First-principles data

HfZr$_{3}$Ti$_{4}$Mn$_{4}$Ru$_{4}$ (No. 215) | MACE-MPA-0 (machine-learned potential) | volume: 15.6 Å³ per atom
ErHCl (No. 166) | r²SCAN+D3(BJ) | volume: 18.0 Å³ per atom; vs expt.: volume 17.95 Å³/atom (diffraction)
NiAl$_{6}$ (No. 148) | EAM (force field) | volume: 14.9 Å³ per atom
Hf2S (Cmcm) | r2SCAN | volume: 19.2 Å³ per atom
Pd8BiP3 (Cm) | HSE06 | volume: 15.9 Å³ per atom
CoCrS$_{2}$Br$_{2}$ (No. 11) | rev-vdW-DF2 | volume: 20.8 Å³ per atom
Na$_{3}$BrI$_{2}$ (No. 71) | HSE06 | volume: 31.8 Å³ per atom
BaSr$_{2}$Mg$_{2}$As$_{4}$ (No. 12) | PET-OMat-S (machine-learned potential) | volume: 28.3 Å³ per atom
YNi$_{3}$AlTl (No. 74) | PBEsol | volume: 15.9 Å³ per atom
CaMg$_{4}$NbO$_{6}$ (No. 12) | r2SCAN | volume: 10.5 Å³ per atom
VHfNbC3 (P3m1) | PBEsol | volume: 10.6 Å³ per atom
TaFeCo$_{2}$As$_{2}$ (No. 26) | r2SCAN | volume: 13.3 Å³ per atom
Ag4CuPd5 (Amm2) | r2SCAN | volume: 15.5 Å³ per atom
Zr2Ni2In (Cmmm) | SevenNet-l3i5 (machine-learned potential) | volume: 17.9 Å³ per atom
Nb$_{3}$Pd (No. 65) | r²SCAN+SOC | volume: 17.1 Å³ per atom
Pt$_{4}$AgCu$_{5}$ (No. 123) | r2SCAN | volume: 13.6 Å³ per atom
Ga$_{5}$PAs$_{3}$Sb (No. 44) | SevenNet-0 (machine-learned potential) | volume: 24.2 Å³ per atom
Pd$_{2}$Bi (No. 36) | r2SCAN | volume: 19.0 Å³ per atom
ZrTiV4N2 (Imma) | SG4 | volume: 12.2 Å³ per atom
KMnSbI6 (P312) | r2SCAN | volume: 43.4 Å³ per atom
ThZr$_{2}$O$_{6}$ (No. 12) | PBEsol | volume: 14.4 Å³ per atom
HfMoN (No. 129) | r²SCAN+rVV10+SOC | volume: 13.0 Å³ per atom
In$_{2}$Ga$_{2}$STe$_{5}$ (No. 8) | r2SCAN | volume: 33.0 Å³ per atom
Hf$_{5}$PtZn$_{4}$ (No. 123) | PBEsol | volume: 17.4 Å³ per atom